Simulation summary

anatase TiO2 (I41/amd), -2% biaxial strain in the (110) plane
functional: GW (G₀W₀@PBE)
theoretical energy gap: 3.49 eV
experiment: unstrained TiO2 (anatase, I41/amd): band gap 3.2 eV

ZrHfSr2O6 (No. 225)
functional: DFT-PBE
volume per atom: 14.4 Å^3/atom

zinc-blende GaN (No. 216), under biaxial strain of +0.8% in the (001) plane
functional: DFT-PBEsol
theoretical energy gap: 1.63 eV
experiment: unstrained GaN (zincblende, F-43m): band gap 3.3 eV (0 K)

PbMg3F8 (No. 221)
functional: SevenNet-0 (machine-learned potential)
volume per atom: 12.2 Å^3/atom

NbZr2TaSi4 (No. 47)
functional: DFT-PBEsol
lattice parameter a: 3.707 Å
unit-cell parameter b: 4.671 Å
length of lattice vector c: 7.598 Å
calculated density: 7.176 g/cm3
mean distance to the closest neighbouring atom: 2.653 Å

YLaO3 (No. 12), under biaxial strain of -1% in the (001) plane
functional: mBJ
remark: doubtful
orientationally averaged effective hole mass (harmonic average): 2.323 m₀

TaCaO3 (No. 221)
functional: DFT-PBE
Poisson's ratio (Hill): 0.360
vL (polycrystal): 6.240 km/s
isotropic aggregate VS: 2.915 km/s
Debye temperature from elastic constants: 415.2 K

SrSnBi2 (I4/mmm)
functional: DFT (r2SCAN)
E_form: -0.38 eV per atom

simple cubic Sn
functional: PBEsol+D3
DOS within ~0.2 eV of EF: 0.599 states/eV per atom
average vF: 13.11 10⁵ m/s

Nb2SrLi2O7 (No. 63), -0.5% [010] uniaxial strain
functional: DFT-PBEsol
volume per atom: 11.6 Å^3/atom
experiment: unstrained Nb2SrLi2O7 (Cmcm): volume 11.74 Å³/atom (diffraction)

rock-salt CdTe (No. 225)
functional: DFT-PBEsol
calculated density: 7.348 g/cm3
mean distance to the closest neighbouring atom: 3.004 Å
lattice parameter a: 6.009 Å
average of the 6 shortest interatomic distances from the Cd site: 3.004 Å
experiment: CdTe (sphalerite, F-43m): density 5.8569 g/cm³ (298 K, X-ray density)

Ti2SnPb3O9 (No. 65)
functional: revPBE
volume per atom: 13.4 Å^3/atom